Calculated properties

Compound	Space group	Case	Functional	Remark	Result	experimental value
In7P6As	R3m	-	PBEsol	-	elastic constant C33 121.3 GPa; elastic constant C44 27.44 GPa; Poisson's ratio (Hill average) 0.292; Vickers hardness (empirical estimate) 4.740 GPa; longitudinal speed of sound in a polycrystal 4.671 km/s; transverse speed of sound in a polycrystal 2.531 km/s	-
Nb2Pt	I4/mcm	on the lattice of Nb2Co	AM05	-	density of states within about 0.2 eV of the Fermi level 0.887 states/eV per atom	-
PbSi5C6	P31m	-	LDA	-	mean electron mass 0.34 electron masses	-
fcc yttrium	-	-	LDA	-	volume 29.3 Å³ per atom	Y (P63/mmc): volume 33.18 Å³/atom (diffraction)
Cd5SSe4	I-4	-	r2SCAN	-	hole mass (harmonic mean over directions) 0.255 m_e	-
MgSc2CSb	P4/mmm	-	r2SCAN	-	density of states within about 0.2 eV of the Fermi level 0.371 states/eV per atom; Drude plasma energy (mean over directions) 3.436 eV; Drude plasma energy (in the basal plane) 3.259 eV; Drude plasma energy (along c) 3.764 eV; resistivity times mean free path, ρλ (mean over directions) 20.08 10⁻¹⁶ Ω m²; resistivity times mean free path, ρλ (in the basal plane) 21.19 10⁻¹⁶ Ω m²	-
ZrAlSe	P4/nmm	-	MACE-MPA-0 (machine-learned potential)	-	volume 19.8 Å³ per atom	-
Pd2B	P63/mmc	-	LDA	-	energy of formation -0.16 eV per atom	-
AlTa3C2 MAX phase	-	under uniaxial strain of +1.5% in the [1-100] direction	r2SCAN	-	volume 13.3 Å³ per atom	unstrained AlTa3C2 (P63/mmc): volume 13.18 Å³/atom (293 K, diffraction)
GaNaFr2ClF5	I4mm	-	N12	-	mean electron mass 0.47 electron masses	-
Sn2YMg	P4/mmm	-	MACE-MPA-0 (machine-learned potential)	-	shear modulus (Hill average) 25.24 GPa; Young's modulus (Hill average) 65.65 GPa; elastic constant C11 70.87 GPa; elastic constant C12 44.27 GPa; elastic constant C13 40.35 GPa; elastic constant C33 108.4 GPa	-
Co3Fe2Mn	P4/mmm	biaxially strained by -2.4% in the (110) plane	TM	-	net moment 2.30 μB per atom	-
CoPtNi2	P4/mmm	-	r2SCAN	without LO-TO splitting	top optical phonon 256 cm⁻¹	-
AgPtZr	I4mm	fixed TiPtAg cell	r2SCAN	-	lowest optical phonon at the zone centre (negative if imaginary) 155.0 cm⁻¹	-
GaNaK2I4	P2/m	-	PBEsol	-	lowest optical phonon at the zone centre (negative if imaginary) 29.13 cm⁻¹; mean electronic relative permittivity 3.893; long-wavelength refractive index (mean over directions) 1.973	-
CdLiPSe4	I-4	-	WC	-	energy of formation -0.45 eV per atom	-